We ran r2SCAN on CaPbHfTiO6 (Pm, #6) (remark: doubtful: the cell's symmetry or starting geometry may have kept it from a lower structure) and found that its a is 4.176 Å, its b-axis length is 3.972 Å, its lattice parameter c is 7.922 Å and its crystallographic density Dx is 7.199 g/cc.

When a sheet of HfZrS4 (+1.6% uniaxial strain along a shortest lattice vector) is calculated with PBEsol, the E_vac − E_CBM is 5.29 eV.

When ordered Mg0.4Cd0.6Te (R3m, #160) (-2% uniaxial strain along [0001]) is calculated with PBEsol, the V/N is 33.6 Å³ per atom.

We ran WC on a sheet of MoSSe (remark: doubtful) and found that its work function Φ is 5.05 eV.

When Na2TaNbO6 (Fm-3m) is calculated with r2SCAN, the V/N is 12.3 Å³ per atom.

When Cd3B2Si3C2 (P-6m2, #187) is calculated with LDA, the N(E) within ~0.2 eV of EF is 0.261 states/eV per atom.

We ran PET-MAD-S 1.6 (machine-learned potential) on Rb3TiF7 (P4/mbm) and found that its V/N is 17.5 Å³ per atom. When it is measured, the volume is 18.28 Å³/atom (diffraction).

When AlIn3NSb3 (R3m, #160) is calculated with PBEsol, the a is 8.485 Å, the lattice parameter c is 10.40 Å, the crystallographic density Dx is 5.769 g/cc, the average nearest-neighbor distance ⟨dNN⟩ is 2.326 Å, the shortest In–X distance (X in the first shell) is 2.267 Å and the maximum distance from In to its first-shell neighbors is 2.267 Å.

When NaAgCl2 (P-3m1, #164) (-2.25% biaxial strain in the (0001) plane, other dimensions held) is calculated with WC, the calculated energy gap is 1.52 eV.

We ran PET-OMat-S (machine-learned potential) on PtNiSi (P63/mmc, #194) (at 10 GPa) and found that its V/N is 12.3 Å³ per atom.

When Hf3Nb3CN5 (P2/m, #10) is calculated with PBEsol, the average distance from the Nb site to its 6 nearest neighbors is 2.243 Å.

When PtCuSn2 (P-3m1, #164) is calculated with PBE, the N(E) within ~0.2 eV of EF is 0.365 states/eV per atom and the average vF is 9.083 10⁵ m/s.